Simulation summary

GGA-PBEsol gives AgCuAs2S2 (space group Pmn21) (-1.5% uniaxial strain along [100], other dimensions held) an average nearest-neighbour interatomic distance of 2.293 Å, a shortest Ag–X distance (X in the first shell) of 2.456 Å and a longest Ag bond length in the first coordination shell of 2.510 Å.
rev-vdW-DF2 predicts that CdCl2-type NiCl2 has a ΔHf of -0.76 eV per atom. In experiments on it, the formation enthalpy is -305 kJ/mol, or -1.05 eV/atom (trigonal, 298 K).
RPBE predicts that the Li-Ag compound LiAg7 (space group Fm-3m) has an electronic density of states near the Fermi level (within about 0.2 eV) of 0.273 states/eV per atom.
PBE+D3(BJ) predicts that In3NSb2 (space group Immm) (at 4.5 GPa) has an electronic density of states near the Fermi level (within about 0.2 eV) of 0.319 states/eV per atom.
GGA-PBE gives ordered Mg0.125Zn0.875O (space group Pm) (+1.6% [010] uniaxial strain) an electron effective mass of 0.17 m0.
PET-MAD-S 1.6 (machine-learned potential) gives ordered Hf0.75Zr0.25O2 (space group I-42m) (+3% strain along [001], no Poisson relaxation) an energy relative to the unstrained structure of 9.104 meV/atom and a uniaxial stress σ (positive in tension) of 8.092 GPa.
LDA gives the lead tin selenide Pb4Sn3Se7 (space group R-3m) (-2% equibiaxial strain in (0001)) a lattice parameter a of 4.144 Å, a cell length c of 74.25 Å, a density ρ of 7.840 g/cm³, an average nearest-neighbour interatomic distance of 2.959 Å, a shortest Se–X distance (X in the first shell) of 2.933 Å and a longest Se bond length in the first coordination shell of 3.008 Å.
EAM (force field) gives the Co-Pd-Ni compound Co2PdNi (space group P-6m2) a volume per atom of 12.2 Å3/atom.
revPBE gives ZrMoO5 (space group Pm) (-1% biaxial strain in the (010) plane) a hole effective mass mh* harmonically averaged over directions of 1.926 m0, an energy relative to the unstrained structure of 2.530 meV/atom and a mean biaxial stress (tension positive) of -2.938 GPa.
PET-OMAD-S (machine-learned potential) predicts that ordered Al1.5Ga0.5O3 (space group Cm) (+4.5% equibiaxial strain in (010)) has a lowest q = 0 optical phonon frequency ν_opt (minus sign if imaginary) of 147.7 cm-1.
AM05 gives α-Ta an electronic density of states near the Fermi level (within about 0.2 eV) of 1.362 states/eV per atom and a mean Fermi speed of 5.885 10⁵ m/s.
GGA-PBE predicts that Ga3AlN4 (space group Cm) (+2% biaxial strain in the (001) plane) has an energy relative to the unstrained structure of 8.588 meV/atom and a mean biaxial stress (tension positive) of 5.963 GPa.
SevenNet-0 (machine-learned potential) predicts that the indium aluminum arsenide InAl5As6 (space group Pmm2) (remark: without LO-TO splitting) has a highest phonon wavenumber at q = 0 (without LO–TO splitting) of 333 cm-1.
BLYP gives the lead titanium oxide PbTiO3 (space group Pm-3m) (at 8 GPa) a volume per atom of 12.4 Å3/atom. As measured, PbTiO3 (P4mm) at ambient pressure has a volume of 12.63 Å³/atom (diffraction).
GGA-PBEsol predicts that Ti2Pd3 (space group Cmcm) has a lattice parameter a of 14.09 Å, a cell parameter along the b axis of 4.686 Å, a cell length c of 4.560 Å, a density ρ of 9.159 g/cm³, an average nearest-neighbour interatomic distance of 2.611 Å and a shortest Ti–X distance (X in the first shell) of 2.589 Å. When it is measured, a = 14.33, b = 4.64, c = 4.61 Å (diffraction, on the paper's own axes).
GGA-PBE predicts that zinc-blende CdTe (space group F-43m) (+0.5% biaxial strain in the (110) plane) has a volume per atom of 36.6 Å3/atom. As measured, unstrained CdTe (F-43m) has a volume of 34.01 Å³/atom (diffraction).